Calculated properties

Formula  Space group  Case  Functional  Remark  Result  measured
ordered In0.5Ga0.5As  Cm  (001)-plane biaxial strain: -0.75%  r2SCAN  -  a 15.31 Å; unit-cell edge length b 4.115 Å; lattice parameter c 7.222 Å; crystallographic density Dx 5.485 g cm⁻³; average distance from each atom to its closest neighbor 2.499 Å; min. In–1NN distance 2.588 Å  -
Pd3CuAg2O6  P2/m  on the lattice of Pd3Ag2AuO6  LDA  -  electronic density of states near the Fermi level (within about 0.4 eV) 0.452 states/eV per atom  -
BaSrHgP2  Cmc21  -  PBE0  -  Debye temperature from elastic wave velocities 239.7 K  -
SnPt2S4Se2  P3m1  uniaxially strained by +1.5% along [1-100]  r²SCAN+D3(BJ)  -  mean lateral strain ε_lat -0.639 %  -
MgYFe4  F-43m  -  PBEsol  -  formation energy from the elements 0.00 eV per atom  -
Cd5Ag  P-6m2  -  PBEsol  doubtful  electronic density of states near the Fermi level (within about 0.2 eV) 0.199 states/eV per atom  -
TiSnTe4  P3m1  on the lattice of ZrSnTe4  HSE06+D3(BJ)  -  theoretical band-gap energy 0.00 eV  -
RbBaCO3F  P-6m2  -  HSE06  -  theoretical band-gap energy 5.68 eV  -
BaMgPH  P3m1  -  PET-OMat-S (machine-learned potential)  -  isotropic shear modulus μ (Hill approximation) 26.09 GPa; E_VRH 63.94 GPa; single-crystal elastic constant C11 96.90 GPa; single-crystal elastic constant C12 43.16 GPa; single-crystal elastic constant C13 21.17 GPa; single-crystal elastic constant C33 36.82 GPa  -
ordered In0.5Al0.5P0.25As0.75  P3m1  (10-10)-plane biaxial strain: +2.4%  r2SCAN  without LO-TO splitting  maximum zone-center phonon frequency (no LO-TO splitting) 404 1/cm  -
zinc-blende ZnS  F-43m  applied [110]–[001] shear of +2.25%  r2SCAN  -  static εr 8.5  unstrained ZnS (F-43m): static permittivity 8.9 (300 K, oscillator fit to infrared reflectivity)
ZnIn2SiN4  I-42m  lattice fixed to that of ZnIn2GeN4  HSE06  -  average distance from each atom to its closest neighbor 1.925 Å; ⟨dNN⟩ (Si site, 4-fold coordination) 1.784 Å  -
Mg4Bi2AsPO12  Amm2  external pressure of 6 GPa  LDA  -  theoretical smallest valence-to-conduction band gap at the same k-point 3.603 eV  -
AlWN3  P21/m  -  PBEsol  -  me* 0.64 m_e  -
KNa2POS3  Cm  (001) in-plane biaxial strain of +4.5%, no out-of-plane cell relaxation  PBEsol  without LO-TO splitting  maximum zone-center phonon frequency (no LO-TO splitting) 994 1/cm  -
CsRbLa2O4  P-6m2  -  HSE06  -  theoretical smallest valence-to-conduction band gap at the same k-point 4.506 eV  -